Calculated properties

Calculations on BaSrTiSnO6 (F-43m) with GGA-PBEsol yield a crystal density of 6.226 g cm⁻³, an average nearest-neighbor distance of 2.147 Å, a lattice constant a of 8.042 Å and an average nearest-neighbor distance at the 6-coordinate Ti site of 1.960 Å. With GW (G₀W₀@PBE), we obtain for GaAl3N4 (gallium aluminum nitride) (P3m1) (ε_biax = +3% in the (0001) plane) a calculated direct gap Eg,dir of 4.397 eV. Experiment gives Al0.75Ga0.25N (alloy, wurtzite, P63mc) a band gap of 5.25 eV (film, 300 K, deep-UV photoluminescence). Calculations on Na2NCl (P-6m2) with GGA-PBE yield a crystal density of 2.021 g cm⁻³, an average nearest-neighbor distance of 2.387 Å, a lattice constant a of 3.943 Å, a lattice parameter c of 11.65 Å and an average nearest-neighbor distance at the 6-coordinate Na site of 2.735 Å. Calculations on Sn4C3Ge (Amm2) with r²SCAN yield a crystal density of 6.370 g cm⁻³, an average nearest-neighbor distance of 2.261 Å, a lattice constant a of 3.739 Å, a lattice constant b of 7.586 Å, a lattice parameter c of 10.73 Å and a mean distance between the Sn site and its first-shell neighbors of 2.262 Å. Calculations on rock-salt strontium oxide with GGA-PBEsol yield a hole effective mass mh* harmonically averaged over directions of 0.822 m0. With GGA-PBE, we obtain for Ca2As (calcium arsenide) (I4/mmm) (remark: doubtful) an arithmetic mean of the Voigt and Reuss shear moduli of 30.50 GPa, a Hill Young's modulus EH of 72.50 GPa, a C11 of 70.89 GPa, a C12 of 14.77 GPa, a C13 of 19.07 GPa and a C33 of 109.6 GPa. Calculations on Ta2Nb3N5 (tantalum niobium nitride) (P-6m2) (+1.6% biaxial strain in (0001), no Poisson relaxation) with GGA-PBEsol yield a ΔE vs. the undeformed cell of 13.67 meV/atom and an avg. in-plane stress (+ = tension) of 12.62 GPa. With LDA, we obtain for titanium dioxide-B (remark: doubtful) a hole effective mass mh* harmonically averaged over directions of 3.750 m0. As measured, TiO2 (anatase, I41/amd) has a hole mass of 0.8 m_e. Calculations on cubic indium(III) oxide with PBEsol+D3 (remark: doubtful: it includes the strain energy of another functional's geometry) yield a formation enthalpy of -1.71 eV per atom. Experiment gives it a formation enthalpy of -925.79 kJ/mol (cubic, 298.15 K). Calculations on sulvanite-type copper tantalum selenide (P-43m) with GGA-PBEsol yield a lowest q = 0 optical phonon frequency ν_opt (minus sign if imaginary) of 74.38 cm^-1, an average high-frequency dielectric constant of 7.520, an isotropically averaged refractive index n(λ → ∞) of 2.742 and a birefringence Δn (ne − no) of 0.000. With GGA-PBE, we obtain for a 2D sheet of Sb2TaNbS8 (-0.5% in-plane biaxial strain) a lowest q = 0 optical phonon frequency ν_opt (minus sign if imaginary) of -34.43 cm^-1. With MACE-MPA-0 (machine-learned potential), we obtain for CsKNiF6 (cesium potassium nickel fluoride) (F-43m) (at the lattice parameters of CsRbNiF6) a lowest q = 0 optical phonon frequency ν_opt (minus sign if imaginary) of 30.33 cm^-1.